Simulation summary

PBE gives orthorhombic PtNi3Si4 (Pmc21, #26) ([100] axis strained uniaxially by -2%) a volume of 12.9 Å³/atom.
PBE predicts that hexagonal In6GeS (P-6m2, #187) (under an applied pressure of 1.5 GPa) has a volume of 30.3 Å³/atom.
LDA gives tetragonal AlBN2 (P-4m2, #115) (-1.2% equibiaxial strain in (001)) a volume of 7.8 Å³/atom.
PBE gives tetragonal SrZn2Ge2 (I4/mmm, #139) (-1% equibiaxial strain in (001)) a volume of 20.8 Å³/atom.
PBE predicts that CsAgO (I4/mmm) (started as I-4m2) has a volume of 28.5 Å³/atom. Measurements on it find a volume of 26.96 Å³/atom (diffraction).
MACE-MPA-0 (machine-learned potential) gives Ga3AlN2As2 (Cmm2) (+1% biaxial strain in the (001) plane) (remark: doubtful: it relaxed to a cell whose proportions differ from the given one's by over 8%) a volume of 16.8 Å³/atom.
PET-OMat-S (machine-learned potential) predicts that MoCo2B4 (Immm) has a volume of 8.2 Å³/atom. Experiment gives MoCo2B4 (Immm) a volume of 8.34 Å³/atom (diffraction).
PBEsol gives hexagonal NaZn2 (P6/mmm, #191) (under an applied pressure of 8 GPa) a volume of 15.4 Å³/atom.
PET-MAD-S 1.6 (machine-learned potential) gives rhombohedral La2Ag4PbGa (R-3m, #166) a volume of 23.1 Å³/atom.
PBE+D3(BJ) predicts that monoclinic ZrSnS4 (C2/m, #12) has a volume of 22.4 Å³/atom.
PET-MAD-S 1.6 (machine-learned potential) predicts that trigonal ordered CdSe0.5Te0.5 (P3m1, #156) has a volume of 32.0 Å³/atom.
PBEsol predicts that monoclinic K3GaO3 (C2/m, #12) has a volume of 17.6 Å³/atom.
rigid-ion Morse (force field) predicts that GeO2 (Pa-3) has a volume of 8.9 Å³/atom. In experiments on GeO2 (P42/mnm), the volume is 9.26 Å³/atom (diffraction).
SevenNet-0+D3(BJ) (machine-learned potential) gives monoclinic scandium aluminate (C2/m, #12) a volume of 11.3 Å³/atom. When ScAlO3 (Pnma) is measured, the volume is 9.30 Å³/atom (293 K, diffraction).
PET-OMat-S (machine-learned potential) predicts that TiMoN (I-4m2) has a volume of 12.4 Å³/atom.
LDA gives rock salt tin antimonide ([111] axis strained uniaxially by -2%) a volume of 27.5 Å³/atom. Measurements on unstrained SnSb (Fm-3m) find a volume of 28.79 Å³/atom (diffraction).